{"formula": "ordered Ba1.5Sr0.5Bi", "sg": "Immm", "case": "biaxially strained by +1.5% in the (010) plane", "xc": "PBE", "electronic DOS in a window of about ±0.2 eV centered on the Fermi energy [states/eV per atom]": 0.454, "energy relative to the unstrained structure [meV/atom]": 2.804, "direction-averaged in-plane stress σip (positive for tension) [GPa]": 0.682}
{"formula": "Hf2Pt2SSe7", "sg": "P3m1", "case": "biaxially strained by -0.75% in the (0001) plane", "xc": "PBE+D3(BJ)", "electronic DOS in a window of about ±0.4 eV centered on the Fermi energy [states/eV per atom]": 0.154, "energy relative to the unstrained structure [meV/atom]": 1.296, "direction-averaged in-plane stress σip (positive for tension) [GPa]": -1.218}
{"formula": "W2ReO9", "sg": "P-3m1", "case": "biaxially strained by +1.6% in the (0001) plane", "xc": "PBEsol", "lattice strain Δd/d0 of the (0001) planes [%]": -1.922}
{"formula": "BaGaBO3F2", "sg": "P-62c", "case": "same cell size and shape as BaAlBO3F2", "xc": "SevenNet-0 (machine-learned potential)", "arithmetic mean of the Voigt and Reuss shear moduli [GPa]": 36.79, "aggregate Young's modulus Y (VRH) [GPa]": 95.19, "C11 [GPa]": 153.8, "C12 [GPa]": 78.10, "C13 [GPa]": 41.85, "C33 [GPa]": 95.63}
{"formula": "ordered HgS0.5Se0.5", "sg": "P3m1", "xc": "PBEsol", "density ρ [g/cm3]": 7.784, "⟨dNN⟩ [Å]": 2.593, "a [Å]": 4.257, "unit cell dimension c [Å]": 13.93, "⟨d⟩ from the Hg site to its 4 NNs [Å]": 2.609}
{"formula": "ordered GaSe0.5S0.5", "sg": "P6_3mc", "case": "biaxially strained by -1% in the (0001) plane", "xc": "r2SCAN+D3(BJ)", "volume [Å³ per atom]": 22.6}
{"formula": "L12 Mg3In", "xc": "r2SCAN", "electronic DOS in a window of about ±0.2 eV centered on the Fermi energy [states/eV per atom]": 0.372, "Fermi-surface average of vF [10⁵ m/s]": 10.54}
{"formula": "ordered Hf0.4Ti0.6N", "sg": "Immm", "xc": "r2SCAN", "a [Å]": 3.090, "b-axis length [Å]": 4.372, "unit cell dimension c [Å]": 15.41, "density ρ [g/cm3]": 9.103, "⟨dNN⟩ [Å]": 2.151, "minimum first-shell coordination distance d_min of Hf [Å]": 2.178}
{"formula": "YInN2", "sg": "C2/m", "xc": "SevenNet-0 (machine-learned potential)", "volume [Å³ per atom]": 14.0}
{"formula": "AZTS (Ag2ZnSnS4)", "sg": "I-42m", "case": "biaxially strained by +1.6% in the (100) plane", "xc": "PET-OMAD-S (machine-learned potential)", "volume [Å³ per atom]": 22.4}
{"formula": "MgCdZn8Se10", "sg": "P3m1", "case": "biaxially strained by +1.5% in the (10-10) plane", "xc": "r2SCAN", "effective mass of electrons [m_e]": 0.13}
{"formula": "InAlAsSb", "sg": "R3m", "xc": "r2SCAN", "lowest zone-centre optic mode frequency (negative when imaginary) [1/cm]": 49.55}
{"formula": "elpasolite caesium lithium yttrium chloride", "sg": "Fm-3m", "xc": "PET-OMat-S (machine-learned potential)", "volume [Å³ per atom]": 29.9, "experiment": "volume 28.82 Å³/atom (diffraction)"}
{"formula": "33R-carborundum", "sg": "R3m", "xc": "HSE06", "calculated direct band gap [eV]": 4.131, "experiment": "SiC (3C, F-43m): smallest direct gap 6.0 eV (298 K)"}
{"formula": "W2MoSi6", "sg": "C222", "case": "biaxially strained by +1% in the (001) plane", "xc": "PBEsol", "lowest zone-centre optic mode frequency (negative when imaginary) [1/cm]": 155.2}
{"formula": "Ti2CN", "sg": "R-3m", "xc": "GFN1-xTB (tight binding)", "volume [Å³ per atom]": 9.5}